First-principles data

At the SCAN level, NiCuAl [I4mm] (+2% equibiaxial strain in (100)) shows a calculated band gap of 0.00 eV.

According to GLLB-SC, baddeleyite-type NbNO has a calculated band gap of 3.19 eV. When NbNO (P21/c) is measured, the band gap is 2.1 eV (film).

At the GW (G0W0@PBE) level, ordered Hf₀.₅Zr₀.₅O₂ [P4̄m2] (-0.5% equibiaxial strain in (110)) shows a calculated band gap of 5.81 eV.

At the r2SCAN level, Sn₄PbGe₅ [R3m] shows a calculated band gap of 0.00 eV.

According to PW91, NbVO5 [Cm] (+2.4% biaxial strain in the (010) plane) has a calculated band gap of 1.91 eV.

According to r2SCAN, Mo₃VS₈ [Pmm2] (+0.5% equibiaxial strain in (010)) has a calculated band gap of 0.00 eV.

At the GW (G0W0@PBE) level, YScGaN₃ [P3m1] (in the YScInN₃ lattice) shows a calculated band gap of 1.65 eV.

At the PBE level, cubic BaSnO3 [Pm-3m] (-1.2% biaxial strain in the (110) plane) shows a calculated band gap of 0.68 eV. Measurements on unstrained BaSnO3 (perovskite, Pm-3m) find a band gap of 3.0 eV (approximate).

According to HSE06@PBE, Ga3AlAs4 [I-42m] has a calculated band gap of 1.59 eV. When Ga0.75Al0.25As (alloy, F-43m) is measured, the band gap is 1.81 eV (film, 300 K, direct, reflectivity).

At the r2SCAN+D3(BJ) level, ordered NbS₁.₂₅Se₀.₇₅ [P3m1] ((0001) in-plane biaxial strain of +3%, no out-of-plane cell relaxation) shows a calculated band gap of 0.00 eV.

At the PBE0 level, rutile TiO2 [P42/mnm] (+3% biaxial strain in the (100) plane, other dimensions held) shows a calculated band gap of 3.97 eV. When unstrained TiO2 (rutile, P42/mnm) is measured, the band gap is 3.1 eV.

At the PBE level, Cs2ZnS2 [Ibam] shows a calculated band gap of 2.64 eV.